DFT results

| compound | space group | system | observed | method | result |
|---|---|---|---|---|---|
| MgLiKSe₂ | I4̄m2, No. 119 | - | - | PBEsol | ΔHf -1.26 eV atom⁻¹ |
| AgYCaTe₃ | Cmcm, No. 63 | - | - | PBEsol | harmonic average of the effective mass of holes over crystal directions 0.371 m_0 |
| ordered AlAs₀.₅Sb₀.₅ | P4̄m2, No. 115 | - | - | PET-OMAD-S (machine-learned potential) | GH 32.51 GPa; modulus of elasticity (Hill average) 82.10 GPa; elastic tensor component C11 106.8 GPa; elastic tensor component C12 23.61 GPa; elastic tensor component C13 42.93 GPa; elastic tensor component C33 86.14 GPa |
| InSc₅ | P6̄2m, No. 189 | - | - | r²SCAN | density of states within about 0.2 eV of the Fermi energy 1.657 states/eV per atom; intraband plasma frequency ωp (isotropic average) 2.401 eV; in-plane Drude plasma frequency 1.956 eV; bare c-axis plasma frequency ωp,c 3.106 eV; ρ × λ (directional average) 17.73 10⁻¹⁶ Ω m²; bulk resistivity × MFP, basal plane 31.85 10⁻¹⁶ Ω m² |
| AgZr | P-3m1 | - | AgZr (P4/nmm): volume = 19.85 Å³/atom (diffraction) | AM05 | cell volume per atom 19.4 Å3/atom |
| ordered BaS₀.₂₅Se₀.₇₅ | P4/mmm, No. 123 | - | - | LDA | ΔHf -2.13 eV atom⁻¹ |
| MoN | P63/mmc | +1.2% biaxial strain in the (10-10) plane | - | r²SCAN | density of states within about 0.2 eV of the Fermi energy 0.363 states/eV per atom; energy difference ΔE with respect to the unstrained lattice 6.898 meV atom⁻¹; ⟨σ∥⟩ (tension positive) 9.057 GPa |
| TaLaPO | P4/nmm, No. 129 | - | - | r2SCAN-L | density of states within about 0.2 eV of the Fermi energy 0.404 states/eV per atom |
| PbKSb | P6₃mc, No. 186 | - | - | PBEsol | GH 11.07 GPa; modulus of elasticity (Hill average) 28.05 GPa; elastic tensor component C11 38.79 GPa; elastic tensor component C12 14.77 GPa; elastic tensor component C13 13.55 GPa |
| Au3Cu5 | Cmmm | -2.4% biaxial strain in the (001) plane | - | EAM (force field) | energy difference ΔE with respect to the unstrained lattice 8.319 meV atom⁻¹; ⟨σ∥⟩ (tension positive) -4.408 GPa |
| B2 CuPd | Pm3̄m, No. 221 | at 8 GPa | CuPd (Pm-3m) at ambient pressure: volume = 13.34 Å³/atom (diffraction) | MEAM (force field) | cell volume per atom 12.2 Å3/atom |
| Cd3WN4 | I-42m | - | - | PBEsol | calculated Eg^dir 1.742 eV |
| alpha-cristobalite GeO₂ | - | +1.5% uniaxial strain along [100] | unstrained GeO2 (amorphous): optical gap = 5.63 eV | HSE06 | calculated band-gap energy 5.53 eV |
| ScLuCF₂ | C2/m, No. 12 | - | - | CAM-B3LYP+SOC | calculated band-gap energy 4.44 eV |
| ordered Ba₀.₅Sr₀.₅La₂ZnO₅ | I422, No. 97 | - | - | r2SCAN+D3(BJ)-ATM | total (electronic + ionic) dielectric constant 42.3 |
| AgKAsCl₆ | C2, No. 5 | - | - | r²SCAN | cell volume per atom 29.3 Å3/atom |